Calculated properties

At the r2SCAN level, CuBiO2 (P2_1/m, No. 11) shows a formation energy from the elements of -1.0 eV/atom. According to AM05, FeBiO (R-3m, No. 166) (remark: doubtful: it includes the strain energy of another functional's geometry) has a formation energy from the elements of -0.5 eV/atom. At the PBEsol level, W5Al2C3 (R-3m, No. 166) shows a formation energy from the elements of 0.0 eV/atom. At the TM level, Al5BP6 (C2/m, No. 12) shows a formation energy from the elements of -0.1 eV/atom. According to PBEsol, Co2MnNi6 (C2/m) has a formation energy from the elements of 0.0 eV/atom. At the HSE06+D3(BJ) level, C2H12Ga2N2 (P2_1/c, No. 14) (remark: doubtful: it includes the strain energy of another functional's geometry) shows a formation energy from the elements of -0.1 eV/atom. According to PET-OMAD-S (machine-learned potential), Zn3SeTe2 (C222) has a formation energy from the elements of -0.3 eV/atom. According to SCAN+rVV10, Lu2AlSi2 (Immm, No. 71) (remark: doubtful: it includes the strain energy of another functional's geometry) has a formation energy from the elements of -0.7 eV/atom. At the PBEsol level, CePdAs2 (P4/nmm, No. 129) shows a formation energy from the elements of -0.9 eV/atom. At the HSE06 level, C5FeS5 (C2/c) (remark: doubtful: it includes the strain energy of another functional's geometry) shows a formation energy from the elements of 0.8 eV/atom. According to PBEsol, CuAgSiSSe2 (P21) has a formation energy from the elements of -0.3 eV/atom. At the PBEsol level, PbBeZn2Te4 (P3m1, No. 156) shows a formation energy from the elements of -0.3 eV/atom. At the PBEsol level, WCrO6 (P4/nmm, No. 129) shows a formation energy from the elements of -1.8 eV/atom. According to PBEsol, Au8AgSn2 (C2/m) has a formation energy from the elements of 0.0 eV/atom. At the r2SCAN level, FeCo3Ni3 (P6_3/m, No. 176) shows a formation energy from the elements of -0.1 eV/atom. At the OFR2 level, Ti3CrC4 (Cmmm, No. 65) (remark: doubtful: it includes the strain energy of another functional's geometry) shows a formation energy from the elements of -0.8 eV/atom. According to WC, V7Rh (I4/mmm) (remark: doubtful: it includes the strain energy of another functional's geometry) has a formation energy from the elements of -0.2 eV/atom. According to AM05, LaSO (Cmce, No. 64) (remark: doubtful: it includes the strain energy of another functional's geometry) has a formation energy from the elements of -2.6 eV/atom. At the PBEsol level, LiSmAu2P2 (P-3m1, No. 164) shows a formation energy from the elements of -0.8 eV/atom. According to r2SCAN, TiTaCo3Ir (R3m) has a formation energy from the elements of -0.3 eV/atom. According to LDA, K2TaI6 (Fm-3m) has a formation energy from the elements of -1.2 eV/atom. At the rev-vdW-DF2 level, YRu2Li3 (P6/mmm, No. 191) (remark: doubtful: it includes the strain energy of another functional's geometry) shows a formation energy from the elements of 0.1 eV/atom. At the r2SCAN level, BaRuCoO6 (P-31m) (remark: doubtful: it includes the strain energy of another functional's geometry) shows a formation energy from the elements of -1.5 eV/atom. At the r2SCAN level, Ta2W3Ti2 (R-3m, No. 166) shows a formation energy from the elements of 0.0 eV/atom. At the MS0 level, ZrSe (P-62m) shows a formation energy from the elements of -1.1 eV/atom. According to r2SCAN+D3(BJ)-ATM, Lu3NbO7 (Pnma, No. 62) has a formation energy from the elements of -3.6 eV/atom. According to r2SCAN, cubic LaFeO3 (Pm-3m, No. 221) has a formation energy from the elements of -2.7 eV/atom. Measurements on LaFeO3 (Pnma) find a formation enthalpy of -1351 kJ/mol (compiled experimental thermochemistry). According to LDA, TiReTe4 (P-3m1, No. 164) (remark: doubtful: it includes the strain energy of another functional's geometry) has a formation energy from the elements of -0.2 eV/atom. At the PET-MAD-S 1.6 (machine-learned potential) level, Hg4ZnSeTe4 (Cm) shows a formation energy from the elements of -0.3 eV/atom. At the r2SCAN+rVV10 level, PdCoNiSi6 (Imm2, No. 44) (remark: doubtful: it includes the strain energy of another functional's geometry) shows a formation energy from the elements of -0.3 eV/atom. At the LDA level, Pt6CdAl (P4/mmm, No. 123) (remark: doubtful: it includes the strain energy of another functional's geometry) shows a formation energy from the elements of -0.4 eV/atom. At the r2SCAN level, Zr3CdC (Cmcm, No. 63) shows a formation energy from the elements of -0.6 eV/atom.